According to PET-OMat-S+D3(BJ) (machine-learned potential), ordered In0.75Ga0.25Se0.75S0.25 (space group R3m, #160) (at 2 gigapascals) has a volume of 25.8 Å³ per atom.

At the DFT (r2SCAN) level, In2SnS (space group I-42d) shows a volume of 31.1 Å³ per atom.

According to hybrid DFT (HSE06), AsBaSb (space group Amm2, #38) (at 4.5 gigapascals) has a volume of 29.3 Å³ per atom.

According to HSE12, Ca4SbAs (space group P4/mmm) has a volume of 30.9 Å³ per atom.

At the r2SCAN+SOC level, Ag2AlZn2 (space group I4/mmm, #139) shows a volume of 15.8 Å³ per atom.

At the DFT (PBEsol) level, chalcopyrite AlCuS2 (under uniaxial strain of +3% in the [001] direction) shows a volume of 18.2 Å³ per atom. In experiments on unstrained AlCuS2 (I-42d), the volume is 18.38 Å³/atom (diffraction).

At the MACE-MPA-0 (machine-learned potential) level, Bi2O2S (space group Fmmm, #69) shows a volume of 17.9 Å³ per atom.

At the SOGGA level, GaLa2Se (space group R-3m, #166) shows a volume of 28.3 Å³ per atom.

According to PET-MAD-S 1.6 (machine-learned potential), ordered K0.5Rb1.5PtH2 (space group P-4m2, #115) (under uniaxial strain of -2.4% in the [100] direction) has a volume of 25.2 Å³ per atom.

According to HISS, ordered In0.5Ga0.5As0.25P0.5Sb0.25 (space group P2, #3) has a volume of 25.2 Å³ per atom.

At the DFT (r2SCAN) level, ordered In0.6Al0.4P (space group I-4m2, #119) shows a volume of 23.5 Å³ per atom.

At the DFT (r2SCAN) level, Ba6Co2Ge3Ni (space group Cm, #8) (remark: doubtful) shows a volume of 37.1 Å³ per atom.

According to hybrid DFT (HSE06), MgLuY (space group I4mm) has a volume of 28.8 Å³ per atom.

At the r2SCAN+rVV10 level, MoRh2 (space group Immm) shows a volume of 14.1 Å³ per atom.

According to DFT (PBEsol), N2Ru (space group Pnnm, #58) (at 9 gigapascals) has a volume of 8.6 Å³ per atom.

According to DFT-LDA, 3R-MoSe2 has a volume of 19.6 Å³ per atom.